crystal  space group  case  method  remark  result  experimental value
CrGe2  Fmmm, #69  -  DFT-r2SCAN  -  mass per unit volume 8.021 g/cm³; nearest-neighbor distance averaged over all atoms 2.557 Å; average distance from Ge to its 14 nearest neighbors 2.799 Å  -
BaCaO8W2  I-4, #82  -  DFT (LDA)  -  ΔEf -2.96 eV atom⁻¹  -
KTlSi  P-6m2  -  PBEsol+D3(BJ)  -  average volume per atom 29.5 Å^3/atom  -
Hg2OS  Cm, #8  at the lattice parameters of Cd2OS  DFT-r2SCAN  -  electronic DOS in a window of about ±0.2 eV centered on the Fermi energy 0.045 states/eV per atom  -
Hf3SSe9Zr2  P3m1, #156  -  r2SCAN+rVV10  -  min. optical phonon freq. at Γ (imag. as negative) 12.97 1/cm  -
B2Fe3Mn  Fmm2, #42  -  DFT-PBEsol  -  average volume per atom 8.6 Å^3/atom  -
AlRu  P4_2/mmc, #131  -  DFT-PBEsol  -  electronic DOS in a window of about ±0.2 eV centered on the Fermi energy 1.071 states/eV per atom  -
AsISr2  R-3m, #166  -  DFT-PBEsol  -  average volume per atom 34.6 Å^3/atom  -
GeMg4O8Si  I-4, #82  -  SevenNet-0 (machine-learned potential)  -  average volume per atom 12.1 Å^3/atom  -
Ba3Lu4O9  R3  +0.75% shear strain between [1-100] and [0001]  DFT-HSE06  -  computed bandgap energy 5.00 eV  unstrained Ba3Lu4O9 (R3): band gap 5.64 eV (powder, diffuse reflectance)
AgAl2NaS4  I-4, #82  +2% (001) biaxial strain  r2SCAN+D3(BJ)  -  average volume per atom 21.6 Å^3/atom  -
CdPtH6  R-3  on the lattice of PdPtH6  SevenNet-l3i5 (machine-learned potential)  without LO-TO splitting  highest optical phonon frequency at Γ 2065 1/cm  -
CaGaNi2  P6_3/mmc, #194  -  DFT (LDA)  -  average volume per atom 16.7 Å^3/atom  -
NbO4Sr2  I4/mmm, #139  uniaxially strained by +1% along [110]  r2SCAN+SOC  -  average volume per atom 14.6 Å^3/atom  -
Sr2PtH4  I4/mmm  -  PET-OMAD-S (machine-learned potential)  without LO-TO splitting  highest optical phonon frequency at Γ 1982 1/cm  -
AgAsS4Zn  I-4, #82  -  BEEF-vdW  -  ΔEf -0.30 eV atom⁻¹  -
PdNiAgIn2  P3m1  at 8 GPa  vdW-DF3-opt1  -  computed bandgap energy 0.00 eV  -
MgZn3Se3Te  Pmm2  -  DFT-r2SCAN  -  directionally averaged hole effective mass (harmonic mean) 0.349 m₀  -
F6MnV  R-3, #148  -  DFT-r2SCAN  not the ground state  ΔEf -3.05 eV atom⁻¹  -
EuGaSiZn2  I4mm, #107  -  PBEsol+D3(BJ)+U  -  average volume per atom 17.6 Å^3/atom  -
Pd3Sc2Ti  Cmmm, #65  -  DFT-r2SCAN  -  average volume per atom 17.3 Å^3/atom  -
P2TaV  P-3m1, #164  -  DFT-PBEsol  without LO-TO splitting  highest optical phonon frequency at Γ 420 1/cm  -
HfNi4Si4Ta  Cmmm, #65  -  r2SCAN+rVV10  -  electronic DOS in a window of about ±0.2 eV centered on the Fermi energy 0.520 states/eV per atom  -
In3PAs2  P3m1  -  rev-vdW-DF2  -  average volume per atom 28.1 Å^3/atom  -
O4SiTi  Cmmm, #65  -  PET-MAD-S 1.6 (machine-learned potential)  without LO-TO splitting  highest optical phonon frequency at Γ 867 1/cm  -
SiN2  Pa-3  +2.4% biaxial strain in the (001) plane  DFT-PBEsol  -  strain energy per atom 20.22 meV/atom; half-trace of the in-plane stress tensor (compression negative) 17.47 GPa  -
Al5CoTi  P4/mmm, #123  -  SCAN  -  average volume per atom 14.9 Å^3/atom  -
Hg8S6SeTe  Pm, #6  -  r2SCAN+D3(BJ)-ATM  -  average volume per atom 27.2 Å^3/atom  -
IrMgTiZn  F-43m, #216  -  r2SCAN+rVV10  -  average volume per atom 15.0 Å^3/atom  -
MgCu2SiS3Se  Cm  -  DFT-PBEsol  -  ΔEf -0.69 eV atom⁻¹  -
MgGeN2  R3m  +1% uniaxial strain along [0001], other dimensions held  r2SCAN50  -  computed direct gap Eg,dir 4.635 eV; strain energy per atom 1.157 meV/atom; uniaxial stress (tension positive) 3.516 GPa  MgGeN2 (Pna21): band gap 4.28 eV (film, optical transmittance)
Ag2PSe4  I-42m, #121  -  DFT-HSE06  doubtful: it includes the strain energy of another functional's geometry  ΔEf -0.08 eV atom⁻¹  -